BaFe₂NbO₆ (space group No. 146) by PBEsol → N(E) within ~0.2 eV of EF 0.738 states/eV per atom, spin polarisation of the electronic states near the Fermi level 21.46 %, max. atomic spin moment ms 3.506 μB
PtCo₃SiGe₃ (space group No. 6) by MACE-MPA-0 (machine-learned potential) → bulk modulus 160 GPa
B₂NP (space group No. 115), Pm ordering, 67% unlike pairs by PET-OMat-S (machine-learned potential) → average volume per atom 9 Å³/atom
VWCP (space group R3m) by PET-OMAD-S (machine-learned potential) → lowest q = 0 optical phonon frequency ν_opt (minus sign if imaginary) 200.0 cm-1
GeSi3C3Sn (space group Pmm2), -3% uniaxial strain along [100] by PBE → average volume per atom 14 Å³/atom
HfSSe (space group No. 156), +3% (0001) biaxial strain by PBE+D3(BJ) → ε⊥ (normal to the (0001) plane) -1.319 %
CeAuSn (space group No. 186) by SevenNet-l3i5 (machine-learned potential) → formation energy per atom -0.7 eV/atom
IrSn₄ (space group No. 68), +1.5% (001) biaxial strain by PBEsol → average volume per atom 23 Å³/atom [experimental value: unstrained IrSn4 (I41/acd): volume = 22.66 Å³/atom (diffraction)]
TiTaNb₂N₄ (space group No. 123) by PET-OMat-S (machine-learned potential) (remark: without LO-TO splitting) → highest-frequency Γ mode without LO–TO splitting 620 cm-1
B2 NiTi (space group Pm-3m) by LDA → N(E) within ~0.2 eV of EF 1.318 states/eV per atom, ⟨vF⟩ 3.592 10⁵ m/s
TiWO₄ (space group No. 119) by rev-vdW-DF2 → N(E) within ~0.2 eV of EF 0.313 states/eV per atom
Tl₃AsSe₂S (space group No. 8), +2.25% (001) biaxial strain by HSE06@PBE → computed lowest direct band-gap energy E_dir 0.747 eV
Sn2HfGeP4 (space group Cm) by LDA+SOC → hole effective mass (harmonic mean over directions) 0.701 m₀
ordered InSe₀.₅S₀.₅, nanosheet by PBEsol → formation energy per atom -0.5 eV/atom
ordered Zr₀.₅Ti₀.₅O₂ (space group No. 65), ε_[001] = -0.75%, uniaxial by HSE06 → computed lowest direct band-gap energy E_dir 3.802 eV [experimental value: unstrained Zr0.5Ti0.5O2 (alloy, Pbcn): band gap = 3.65 eV (diffuse reflectance at room temperature)]
WC-type TaN, at a pressure of 3 GPa by PBEsol → lattice constant a 2.918 Å, c lattice constant 2.867 Å, crystal density 15.32 g/cm^3, mean NN distance 2.212 Å, shortest Ta–neighbor distance in the first coordination shell 2.212 Å, maximum first-shell bond length around tantalum 2.212 Å [experimental value: TaN (P-6m2) at ambient pressure: a = 2.934, c = 2.883 Å (powder XRD refinement); TaN (phase not stated) at ambient pressure: density = 13.7 g/cm³ (bulk)]
TaNb3N4 (space group P-6m2), +0.75% uniaxial strain along [0001] by PET-OMAD-S (machine-learned potential) → energy difference ΔE with respect to the unstrained lattice 1.099 meV/atom, uniaxial tensile stress (negative in compression) 4.508 GPa
FeCoPdCu (space group No. 47), -3% (001) biaxial strain by PBEsol → average volume per atom 12 Å³/atom
CoFe (space group Cmmm), -2% biaxial strain in the (001) plane by EAM (force field) → energy difference ΔE with respect to the unstrained lattice 10.99 meV/atom, mean in-plane normal stress in the tension-positive convention -8.146 GPa
tetragonal perovskite BaTiO₃, +0.75% (001) biaxial strain by PBEsol → lowest q = 0 optical phonon frequency ν_opt (minus sign if imaginary) -168.4 cm-1, average ε∞ 6.386, polarization-averaged long-wavelength refractive index 2.527 [experimental value: unstrained BaTiO3 (P4mm): electronic permittivity = 5.76 (approximate, square of visible refractive index 2.4); unstrained BaTiO3 (tetragonal, P4mm): refractive index = 2.3 (mean index)]
ordered Ba₀.₅Ca₀.₅HfO₃ (space group No. 123) by r²SCAN (remark: doubtful: it includes the strain energy of another functional's geometry) → formation energy per atom -3.7 eV/atom
NaBiSe₂ (space group No. 166) by PET-OMat-S (machine-learned potential) → average volume per atom 28 Å³/atom
karrooite (MgTi₂O₅) (space group No. 63) by r²SCAN → maximum first-shell bond length around oxygen 2.195 Å
rutile SnO₂ by r²SCAN → elastic stiffness c33 437.7 GPa, elastic stiffness c44 99.49 GPa, Poisson's ratio (Voigt–Reuss–Hill average) 0.296, longitudinal wave speed cL in a polycrystal 7.000 km/s, polycrystalline transverse sound velocity 3.771 km/s, θD from elastic constants 546.1 K [experimental value: C33 = 449.6 GPa (single crystal), C44 = 103.1 GPa (single crystal, 300 K), Poisson's ratio = 0.294 (rutile, 298 K, Hill average from single-crystal constants, ultrasonic pulse), longitudinal speed of sound = 6.95 km/s (cassiterite), transverse speed of sound = 3.818 km/s (rutile, 298 K, Hill average from single-crystal constants, ultrasonic pulse), Debye temperature = 570 K]
WVSeTe₃ (space group No. 156), -1.2% (0001) biaxial strain by LDA → magnetic moment 0.1 μB per atom
CoPtPd₂Si₄ (space group No. 6) by PET-OMat-S (machine-learned potential) → lowest q = 0 optical phonon frequency ν_opt (minus sign if imaginary) 78.60 cm-1
ordered Ga₀.₅Al₀.₅As₀.₈₇₅Sb₀.₁₂₅ (space group No. 6), ε_[001] = -1%, uniaxial by PBE+D4 → me* 0.06 m₀
CaF2 (space group Fm-3m), -1% biaxial strain in the (001) plane by PBE → computed bandgap energy 7.2 eV [experimental value: unstrained CaF2 (Fm-3m): band gap = 12.0 eV (298 K)]
V4AlS8 (space group F-43m) by r²SCAN (remark: doubtful: it includes the strain energy of another functional's geometry) → formation energy per atom -1.2 eV/atom
TaIrCo₂ (space group No. 123), applied [110]–[001] shear of +1.12% by r²SCAN → N(E) within ~0.2 eV of EF 0.632 states/eV per atom, ⟨vF⟩ 3.402 10⁵ m/s, energy difference ΔE with respect to the unstrained lattice 1.007 meV/atom, stress in shear 2.252 GPa
Sc₃Si₂Cl (space group No. 164) by PBEsol → average volume per atom 20 Å³/atom
Mg2GePBr3 (space group P4/mmm) by LDA → average volume per atom 22 Å³/atom